Calculated properties

Compound & Symmetry & Case & Method & Remark & Result & measured \\
\hline
T′-Nd2CuO4 & I4/mmm & - & rev-vdW-DF2 & - & atomic volume 14 A^3/atom & volume = 13.45 Å³/atom (20 K, diffraction) \\
B2 Co3 Lu1 & P6/mmm & - & PBE+D3 & - & net magnetization 0.0 μB/atom & - \\
Br5 Pb2 Rb1 & I4/mcm & cell and ions relaxed in r2SCAN+rVV10 & LC-ωPBE & - & calculated minimum direct band gap 8.59 eV & optical gap = 3.51 eV (tetragonal layered, powder, optical absorption spectroscopy) \\
Ga2 S5 Sn2 & Pna2₁ & - & r²SCAN+rVV10 & - & formation energy per atom -0.7 eV per atom & - \\
tetragonal FeTe & P4/nmm & - & BEEF-vdW & in its own antiferromagnetic order & net magnetization 0.0 μB/atom & - \\
orthorhombic Mo₂C & - & - & r²SCAN+D4 & - & formation energy per atom -0.2 eV per atom & formation enthalpy = -52.3 kJ/mol (orthorhombic, 298 K) \\
lacunar spinel GaV4Se8 & F-43m & - & PBE0 & - & local spin moment on V 1.79 Bohr magnetons & - \\
bowieite (Rh₂S₃) & - & - & PBEsol & - & atomic volume 15 A^3/atom & volume = 15.54 Å³/atom (diffraction) \\
Ce1 Ru2 Si2 & I4/mmm & - & rev-vdW-DF2 & - & second-order elastic constant C33 229 GPa; second-order elastic constant C44 73.0 GPa; second-order elastic constant C66 116 GPa & C33 = 121.5 GPa (tetragonal ThCr2Si2-type, 300 K, elastic constants reported in earlier work) \\
Ba2 Ga1 Se4 & P2₁/c & - & BEEF-vdW & - & calculated minimum direct band gap 1.15 eV & band gap = 1.63 eV (UV/vis/NIR diffuse reflectance) \\
tetragonal ADA (NH₆AsO₄) & - & - & r²SCAN+D3 & - & formation energy per atom -1.0 eV per atom & formation enthalpy = -1059.8 kJ/mol (single crystal, 298.15 K) \\
tetragonal V₅Si₃ & - & - & PBEsol & - & length of lattice vector a 9.308 Å; unit-cell edge length c 4.678 Å & a = 9.43 Å (W5Si3 type) \\
TiAu2 & I4/mmm & - & r2SCAN & - & length of lattice vector a 3.434 Å; unit-cell edge length c 8.586 Å & a = 3.43, c = 8.538 Å (diffraction) \\
rock-salt SrSe & - & - & rVV10 & - & shear modulus (isotropic average) 28.1 GPa; tensile modulus (isotropic) 69.4 GPa; Poisson's ratio of a randomly oriented polycrystal 0.234; second-order elastic constant C11 101 GPa; second-order elastic constant C12 14.7 GPa; second-order elastic constant C13 14.7 GPa & - \\
Cd1 Te1 & - & - & HSE06+D3 & - & formation energy per atom -0.5 eV per atom & formation enthalpy = -99.6 kJ/mol (298 K) \\
Fe2MnGa & Fm-3m & - & BLYP & in its own antiferromagnetic order & net magnetization 0.0 μB/atom & - \\